Computed values

With hybrid DFT (HSE06), we obtain for CuAlCl4 in I-4 a calculated band gap of 4.7 eV. Experimentally, CuAlCl4 (P-42c) has an optical gap of 4.3 eV (powder, diffuse reflectance edge).
With hybrid DFT (HSE06), we obtain for ThZrIr2Sb2 in R3m a calculated band gap of 1.4 eV.
Calculations on Zn₂MgS₃ in #36 with hybrid DFT (HSE06) yield a calculated band gap of 3.9 eV.
Calculations on Mg₂Li₃SbTe₂ in #160 with hybrid DFT (HSE06) yield a calculated band gap of 2.4 eV.
Calculations on NaAs₄O₆Cl in #8 with vdW-DF3-opt2 yield a calculated band gap of 3.3 eV.
Calculations on Mg₅NaO₅F in #123 with GW (G0W0@r2SCAN) yield a calculated band gap of 7.9 eV.
Calculations on Ca3Mg4Si4 in Immm with DFT (r2SCAN) yield a calculated band gap of 0.0 eV.
Calculations on GaTeI in Pnnm with hybrid DFT (HSE06) yield a calculated band gap of 2.4 eV.
With DFT (r2SCAN), we obtain for Al₂Se₃O₉ in #176 a calculated band gap of 5.3 eV.
Calculations on PbSbO2I in I4mm with rev-vdW-DF2 yield a calculated band gap of 1.4 eV. As measured, PbSbO2I (alloy, I4/mmm) has a band gap of 2.48 eV (UV/Vis diffuse reflectance).
With r2SCAN+rVV10, we obtain for MnICl in #59 a calculated band gap of 2.6 eV.
With evGW0, we obtain for V₂CaO₆ in #12 a calculated band gap of 5.7 eV.
With DFT (r2SCAN), we obtain for Na3NO4 in R3c a calculated band gap of 4.6 eV.
With BEEF-vdW, we obtain for Mg₃Li₄O₅ in #166 a calculated band gap of 4.8 eV.
Calculations on HfTm₂CaS₆ in #146 with hybrid DFT (HSE06) (remark: 4f levels left out) yield a calculated band gap of 3.0 eV.
With hybrid DFT (HSE06), we obtain for La₂KPTe₂ in #164 a calculated band gap of 1.1 eV.
Calculations on half-Heusler SnPtTi with hybrid DFT (HSE06) yield a calculated band gap of 1.3 eV.
With GW (G0W0@r2SCAN), we obtain for AcAsO₄ in #14 (start: r²SCAN) a calculated band gap of 7.0 eV.
With hybrid DFT (HSE06), we obtain for AcKSiSe₄ in #4 a calculated band gap of 3.1 eV.
With hybrid DFT (HSE06), we obtain for β-NbON a calculated band gap of 2.8 eV. In the lab, NbON (P21/c) shows a band gap of 2.1 eV (film).
With hybrid DFT (HSE06), we obtain for UWO6 in P-1 a calculated band gap of 3.3 eV.
Calculations on Na₈O₁₀P₂ in #2 (start: r²SCAN) with GW (G0W0@r2SCAN) yield a calculated band gap of 6.7 eV.
Calculations on KGeCl₃ in #33 with hybrid DFT (HSE06) yield a calculated band gap of 3.5 eV.
With DFT (r2SCAN), we obtain for MoNbAs₂S₄ in #160 a calculated band gap of 0.0 eV.
With hybrid DFT (HSE06), we obtain for chalcopyrite MgSiAs₂ a calculated band gap of 1.8 eV. In experiments on it, the optical gap is 1.83 eV (at an unstated temperature).
With DFT (r2SCAN), we obtain for BaBr₂O₆ in #15 a calculated band gap of 4.9 eV.
Calculations on CdCl₂ in #12 with r2SCAN+D4 yield a calculated band gap of 3.8 eV. In experiments on CdCl2 (phase not stated), the band gap is 6.7 eV (35 K, approximate, onset of interband transition above exciton peak, reflectance).
Calculations on BiBO₃ in #33 with hybrid DFT (HSE06) yield a calculated band gap of 4.9 eV.
With HSE06 with spin-orbit coupling, we obtain for BiTlO₂ in #15 a calculated band gap of 1.7 eV.
Calculations on La₂CN₃Cl in #65 with DFT (r2SCAN) yield a calculated band gap of 2.1 eV.
With hybrid DFT (HSE06), we obtain for Al₂SeS₂ in #109 a calculated band gap of 3.8 eV.
Calculations on K2PtF4 in C2/m with r2SCAN+rVV10 yield a calculated band gap of 3.1 eV.